First-principles data

DFT (r2SCAN) gives LaYRu2Co2B4 (space group C222) a cell volume per atom of 14 Å3/atom.

DFT (PBEsol) predicts that Sr2Li2CoO2S2 (space group I4/mmm) has a cell volume per atom of 15 Å3/atom.

DFT (PBEsol) predicts that CsYIn2Br3Cl3 (space group P1) has a cell volume per atom of 36 Å3/atom.

DFT (PBEsol) predicts that ordered In0.5Ga0.25Al0.25As0.75P0.25 (space group Cm) has a cell volume per atom of 25 Å3/atom.

PET-MAD-S 1.6 (machine-learned potential) predicts that Ta10MoW (space group C2/m) (-1.5% biaxial strain in the (001) plane) has a cell volume per atom of 17 Å3/atom.

DFT (LDA) gives h-BN (space group P63/mmc) (P = 8 GPa) a cell volume per atom of 8 Å3/atom. Experiment gives BN (P63/mmc) at ambient pressure a volume of 9.04 Å³/atom (diffraction).

DFT (r2SCAN) predicts that NbOsSb (space group F-43m) has a cell volume per atom of 20 Å3/atom.

DFT (PBEsol) gives MgCdGe2P4 (space group I-4) a cell volume per atom of 22 Å3/atom.

hybrid DFT (HSE06) predicts that ScHfB4 (space group Immm) has a cell volume per atom of 10 Å3/atom.

DFT (r2SCAN) predicts that LaTeO (space group I4/mmm) has a cell volume per atom of 26 Å3/atom.

DFT (r2SCAN) gives PrRhSi (space group P4/nmm) (remark: doubtful) a cell volume per atom of 21 Å3/atom.

HSE06+D3(BJ) gives NbZrS2Te2 (space group Cm) a cell volume per atom of 23 Å3/atom.

rVV10 gives Mo3S2Se2Te2 (space group P3m1) a cell volume per atom of 22 Å3/atom.

HSEsol gives CdPbS2 (space group P4/mmm) a cell volume per atom of 23 Å3/atom.

DFT (r2SCAN) predicts that KICl2 (space group R-3m) has a cell volume per atom of 33 Å3/atom. Experimentally, KICl2 (P21/c) has a volume of 33.47 Å³/atom (diffraction).

DFT (r2SCAN) gives BaPdCuGa (space group R3m) a cell volume per atom of 23 Å3/atom.

DFT (r2SCAN) predicts that In7PAs5Sb (space group R3m) has a cell volume per atom of 29 Å3/atom.

PET-OMat-S (machine-learned potential) gives MgZn2Se3 (space group I-4m2) (-2% (001) biaxial strain) a cell volume per atom of 24 Å3/atom.

DFT (PBEsol) gives BeZn3S4 (space group I-42m) a cell volume per atom of 18 Å3/atom.

MACE-MPA-0 (machine-learned potential) predicts that Mo2Co3Ni (space group P-6m2) has a cell volume per atom of 12 Å3/atom.

DFT (r2SCAN) gives YPt3Ge (space group P4mm) a cell volume per atom of 19 Å3/atom.

hybrid DFT (HSE06) predicts that Cd2AsAt (space group I-42d) has a cell volume per atom of 36 Å3/atom.

PBEsol+D3(BJ) predicts that ordered Mg0.4Zn0.6S0.4Se0.2Te0.4 (space group Cm) has a cell volume per atom of 24 Å3/atom.

hybrid DFT (HSE06) gives MnGaAl2 (space group I4/mmm) (remark: doubtful) a cell volume per atom of 16 Å3/atom.

hybrid DFT (HSE06) predicts that ordered Zn0.25Cd0.75Se (space group P-43m) has a cell volume per atom of 27 Å3/atom.

HISS+SOC predicts that VRu2Zn (space group Fm-3m) (P = 10 GPa) has a cell volume per atom of 13 Å3/atom.

DFT (LDA) gives HfRuIrAl (space group F-43m) (-1% uniaxial strain along [111]) a cell volume per atom of 15 Å3/atom.

DFT (r2SCAN) predicts that ordered W0.5Mo1.5Ta (space group Cmm2) has a cell volume per atom of 16 Å3/atom.

r2SCAN+D3(BJ) gives AgLa2C3O9F (space group P-6m2) a cell volume per atom of 12 Å3/atom.

SevenNet-0 (machine-learned potential) predicts that CaTi2Ir3 (space group P4/mmm) has a cell volume per atom of 17 Å3/atom.

optB88-vdW predicts that HgTe (space group P3221) has a cell volume per atom of 32 Å3/atom. In experiments on HgTe (F-43m), the volume is 34.01 Å³/atom (diffraction).

MACE-MPA-0+D3(BJ) (machine-learned potential) predicts that ordered Hg0.75Zn0.25Te (space group Amm2) has a cell volume per atom of 34 Å3/atom.